DFT results

HSE06 run on Pb2CdSnSe4 (R3m) finished: length of lattice vector a = 4.259 Å, unit-cell edge length c = 41.54 Å, density = 7.339 g/cm^3, average distance from each atom to its closest neighbor = 2.977 Å, minimum distance between any two atoms = 2.869 Å
r2SCAN run on Ag2Cr2SbS6 (C2/m, #12) finished: length of lattice vector a = 6.294 Å, unit cell dimension b = 10.87 Å, unit-cell edge length c = 7.590 Å, density = 4.212 g/cm^3, average distance from each atom to its closest neighbor = 2.383 Å, conventional unit cell angle β = 105.7 degrees
r2SCAN run on AlZnNi4 (C2/m, #12) finished: length of lattice vector a = 8.389 Å, unit cell dimension b = 2.595 Å, unit-cell edge length c = 6.771 Å
HSE06 run on Sr2PbSnO6 (P21/c) finished: length of lattice vector a = 5.779 Å, unit cell dimension b = 5.852 Å, unit-cell edge length c = 10.03 Å, density = 7.152 g/cm^3, average distance from each atom to its closest neighbor = 2.161 Å, conventional unit cell angle β = 125.1 degrees
r2SCAN+rVV10 run on α-tin monoxide (P4/nmm, #129), Cd on the Sn site, on 1 of 16 sublattice sites finished: length of lattice vector a = 3.776 Å, unit-cell edge length c = 4.719 Å, mean distance between the dopant and its 4 nearest neighbours = 2.313 Å, ΔV/V (per-atom volumes) = -1.769 %
HSE06 run on Sr2InNbO6 (P21/c) finished: length of lattice vector a = 5.719 Å, unit cell dimension b = 5.759 Å, unit-cell edge length c = 9.909 Å, density = 5.962 g/cm^3, average distance from each atom to its closest neighbor = 2.104 Å, conventional unit cell angle β = 125.2 degrees; vs experiment: a = 5.735, b = 5.742 Å (neutron powder diffraction, on the paper's own axes)
r2SCAN+rVV10 run on Mo2TlO2Cl7 (Pmmn, #59) finished: length of lattice vector a = 6.878 Å, unit cell dimension b = 9.478 Å, unit-cell edge length c = 8.781 Å
PBEsol run on V4O9Br (Cm, #8), middle pair finished: length of lattice vector a = 11.41 Å, unit cell dimension b = 7.183 Å, unit-cell edge length c = 11.23 Å, shortest Br···Br pair distance d_min = 4.891 Å
r2SCAN run on Sn2GaAu2 (Cmc21, #36) finished: length of lattice vector a = 4.295 Å, unit cell dimension b = 13.06 Å, unit-cell edge length c = 8.577 Å, density = 9.675 g/cm^3, average distance from each atom to its closest neighbor = 2.684 Å, minimum distance between any two atoms = 2.624 Å
r2SCAN run on PdCaF4 (I4/mcm, #140) finished: length of lattice vector a = 5.529 Å, unit-cell edge length c = 10.53 Å; vs experiment: a = 5.521, c = 10.57 Å (KBrF4 type)
r2SCAN run on Ba2IrO4 (I4/mmm), Lu substituting for Ba, 1 in 10 finished: length of lattice vector a = 3.999 Å, unit-cell edge length c = 13.14 Å, mean distance between the dopant and its 9 nearest neighbours = 2.523 Å, ΔV/V (per-atom volumes) = -2.129 %
HSE06 run on MgB2C2 (Pnnm) finished: length of lattice vector a = 4.607 Å, unit cell dimension b = 7.223 Å, unit-cell edge length c = 2.759 Å, density = 2.530 g/cm^3, average distance from each atom to its closest neighbor = 1.717 Å, minimum distance between any two atoms = 1.565 Å
r2SCAN run on SrRuSn3 (I4mm) finished: length of lattice vector a = 4.835 Å, unit-cell edge length c = 11.08 Å, density = 6.988 g/cm^3, average distance from each atom to its closest neighbor = 2.760 Å, minimum distance between any two atoms = 2.525 Å
r2SCAN run on AgScBaS2Se (Cmcm, #63), Co on the Ag site, on 1 of 6 sublattice sites finished: length of lattice vector a = 4.028 Å, unit cell dimension b = 13.91 Å, unit-cell edge length c = 10.20 Å, mean distance between the dopant and its 4 nearest neighbours = 2.344 Å, ΔV/V (per-atom volumes) = -0.936 %
r2SCAN run on NaCl-type potassium hydride, Na on the K site, on 1 of 16 sublattice sites finished: length of lattice vector a = 5.607 Å, mean distance between the dopant and its 6 nearest neighbours = 2.654 Å, ΔV/V (per-atom volumes) = -2.440 %
r2SCAN run on ZrCuP2 (P4/nmm, #129), Co on the Cu site, on 1 of 8 sublattice sites finished: length of lattice vector a = 3.594 Å, unit-cell edge length c = 9.250 Å, mean distance between the dopant and its 8 nearest neighbours = 2.439 Å, ΔV/V (per-atom volumes) = -0.878 %
r2SCAN run on Mg2C3 (C2/m), Si substituting for C (5-fold site), 1 in 36 finished: length of lattice vector a = 4.847 Å, unit cell dimension b = 4.730 Å, unit-cell edge length c = 5.030 Å, avg. dopant–NN distance = 1.742 Å, ΔV/V (per-atom volumes) = 3.090 %
r2SCAN run on Ca2Rh3P (R-3m) finished: length of lattice vector a = 5.487 Å, unit-cell edge length c = 11.53 Å
r2SCAN run on Ba4Zn4N (I4/mmm), Rb substituting for Ba, 1 in 16 finished: length of lattice vector a = 7.940 Å, unit-cell edge length c = 8.692 Å, avg. dopant–NN distance = 3.122 Å, ΔV/V (per-atom volumes) = 0.791 %
r2SCAN run on Cr5S8 (C2/m, #12) (remark: not the ground state) finished: length of lattice vector a = 11.17 Å, unit cell dimension b = 6.871 Å, unit-cell edge length c = 8.079 Å
r2SCAN run on ZnPtTi4 (P4/mmm, #123) finished: length of lattice vector a = 3.109 Å, unit-cell edge length c = 9.923 Å, density = 7.822 g/cm^3, average distance from each atom to its closest neighbor = 2.732 Å, minimum distance between any two atoms = 2.722 Å
r2SCAN run on TiHf4CN4 (I4/m, #87) finished: length of lattice vector a = 7.143 Å, unit-cell edge length c = 4.474 Å
PBEsol run on PtCo3Sc2 (P63/mmc, #194) finished: length of lattice vector a = 4.819 Å, unit-cell edge length c = 8.349 Å
r2SCAN run on ordered InTe0.5S0.5, ultrathin sheet finished: length of lattice vector a = 4.123 Å, geometric thickness (center to center of the outermost atoms) = 5.298 Å